First-principles data

AlIn3P4 (No. 215), -2% uniaxial strain along [111]
functional: rev-vdW-DF2
computed electronic band gap: 1.03 eV
experimental value: AlIn3P4 (alloy, P63mc): band gap 2.05 eV (nanostructure, 300 K, cathodoluminescence)

SrSnO3 (R-3)
functional: evGW0@PBEsol
computed electronic band gap: 4.87 eV
experimental value: SrSnO3 (perovskite, Pnma): optical gap 4.06 eV

Lu2ZnC (P63/mmc)
functional: HSEsol
computed electronic band gap: 0.00 eV

Al2BAs3 (No. 156), +0.5% uniaxial strain along [0001]
functional: DFT-HSE06
computed electronic band gap: 1.22 eV

Sc2InGaO6 (P-3m1), at 6 GPa
functional: GW (G0W0 from PBEsol)
computed electronic band gap: 3.81 eV

Ca2MgSe3 (P-3m1)
functional: WC
computed electronic band gap: 2.12 eV

In2Al2PAs3 (P-4m2), on the lattice of In2Al2PSb3
functional: PBEsol0
remark: doubtful: the run may have ended in a false, metastable or unconverged electronic or spin state
computed electronic band gap: 0.00 eV

InAl3PSb3 (No. 160), -2% uniaxial strain along [11-20]
functional: DFT-HSE06
computed electronic band gap: 0.94 eV

MgZrTiO5 (Cmc21), at 4 GPa
functional: optB88-vdW
computed electronic band gap: 3.33 eV

In4Pb3GeTe4 (No. 8)
functional: DFT-HSE06
computed electronic band gap: 0.00 eV

Sr4SbCl5 (No. 71)
functional: evGW@r2SCAN
computed electronic band gap: 3.26 eV

titanium(IV) oxide-B
functional: BEEF-vdW
computed electronic band gap: 2.70 eV
experimental value: band gap 3.0 eV (TiO2 (B), n-type)

1T-SiTe2 (P-3m1), +1.2% biaxial strain in the (0001) plane
functional: rVV10
computed electronic band gap: 0.00 eV

Be2Si2N3Sb (No. 5)
functional: r2SCAN+D3(BJ)
computed electronic band gap: 1.93 eV

Pd3In (Pm-3m), +1.6% uniaxial strain along [110]
functional: rev-vdW-DF2
computed electronic band gap: 0.00 eV

ZnO (zinc monoxide) (No. 186), +1% biaxial strain in the (11-20) plane
functional: r2SCAN0
computed electronic band gap: 3.42 eV
experimental value: unstrained ZnO (phase not stated): band gap 3.44 eV (direct, extrapolated to 0 K)